First-principles data

crystal, symmetry, case, method, remark, result, lab value
Mn1 Ni1, #166, -, DFT-PBEsol, -, net magnetic moment 0.00 μB per atom, -
Hf1 S3 Se1 Sn1, #8, -1% biaxial strain in the (001) plane, PBE+D3(BJ), -, volume 22.7 Å³ per atom, -
B4 Ce2 Pt3 Ru3, #191, "+1.5% uniaxial strain along [0001], other dimensions held", DFT-PBEsol, doubtful, net magnetic moment 0.04 μB per atom, -
Al1 As3 Ga1 In1, #8, on the lattice of InGaAlP3, PBE0@PBE, -, calculated band gap 2.44 eV, -
Ba2CaTi3O9, Amm2, -1.5% biaxial strain in the (001) plane, DFT-PBE, -, longest distance from O to its first shell of neighbours 1.963 Å; strain normal to the (001) plane 1.021 %, -
Ge1 Si1, #62, +1% uniaxial strain along [010], DFT-PBE, -, lattice constant a 6.520 Å; lattice constant b 3.988 Å; lattice constant c 6.828 Å; density 3.768 g/cm³; mean distance to the nearest neighbour 2.409 Å; shortest distance from Si to its first shell of neighbours 2.392 Å, -
Ca6 Ge1 O2 Si1, #44, +0.8% uniaxial strain along [100], DFT-PBE, -, lattice constant a 6.740 Å; lattice constant b 9.449 Å; lattice constant c 6.708 Å; density 2.901 g/cm³; mean distance to the nearest neighbour 2.521 Å; shortest distance from Ge to its first shell of neighbours 3.073 Å, -
As3 Ga7 P4, #146, +1% biaxial strain in the (0001) plane, HSE06@PBE, -, calculated smallest direct gap 1.898 eV, -
pseudobrookite-type magnesium dititanate, -, -2% biaxial strain in the (001) plane, DFT-PBE, -, longest distance from Mg to its first shell of neighbours 2.241 Å; strain normal to the (001) plane 1.690 %, -
C1 Ge1 Si1 Sn1, #25, -, revPBE, -, density of states within about 0.2 eV of the Fermi level 0.275 states/eV per atom; mean Fermi velocity 8.458 10⁵ m/s, -
S7 Se1 Sn4, #8, -1.5% biaxial strain in the (100) plane, PBE+D3(BJ), -, calculated smallest direct gap 1.047 eV, -
Al1 Ga1 O3, #161, -, HSE06@PBE, -, calculated smallest direct gap 6.152 eV, "Al1 Ga1 O3 (alloy, R-3c): band gap = 6.45 eV (film, XPS energy-loss onset)"
platinum, #225, -, optB88-vdW, -, density of states within about 0.2 eV of the Fermi level 1.917 states/eV per atom; mean Fermi velocity 4.022 10⁵ m/s; shear modulus (Hill average) 49.72 GPa; Young's modulus (Hill average) 139.8 GPa; elastic constant C11 300.4 GPa; elastic constant C12 220.6 GPa, "shear modulus = 62 GPa, Young's modulus = 171 GPa (298 K, commercially pure), C11 = 346.7 GPa (single crystal, 300 K), C12 = 245.8 GPa (single crystal, 300 K, inelastic X-ray scattering)"
Si2C3, R3m, at 3 GPa, DFT-r2SCAN, -, density of states within about 0.2 eV of the Fermi level 0.054 states/eV per atom, -
Fe3Mn6GeSi2, P-3m1, -1.5% biaxial strain in the (0001) plane, DFT-PBEsol, doubtful, energy relative to the unstrained cell 8.811 meV/atom, -
sodium manganese trifluoride, #221, -, DFT-r2SCAN, not the ground state, largest spin moment on one atom 4.620 μB, -
Mo1 S2 Se2 Sn1, #187, +1% biaxial strain in the (0001) plane, rev-vdW-DF2, -, strain normal to the (0001) plane -0.497 %, -
Al1 C1 Cr1, #166, -, DFT (LDA), doubtful: it includes the strain energy of another functional's geometry, formation energy 0.50 eV per atom, -
Co1 Fe1 Ni2, #166, -1.5% biaxial strain in the (0001) plane, DFT-PBEsol, -, strain normal to the (0001) plane 0.753 %, -
Pb3 S2 Se1, #156, at 4 GPa, vdW-DF2, -, calculated smallest direct gap 1.022 eV, -
MnFeNi2, C2/m, "+2% uniaxial strain along [100], other dimensions held", DFT-PBE, not the ground state, net magnetic moment 1.43 μB per atom, -
Al2 La1 Lu1 O6, #123, -, DFT-PBEsol, -, calculated band gap 3.15 eV, -
Al2InN3, P-3m1, +2% biaxial strain in the (0001) plane, PBEsol+D3, -, hole mass (harmonic mean over directions) 0.806 m_e, -
O10 Sb1 Ta3, #25, +2.4% uniaxial strain along [001], PET-OMAD-S (machine-learned potential), -, volume 13.9 Å³ per atom, -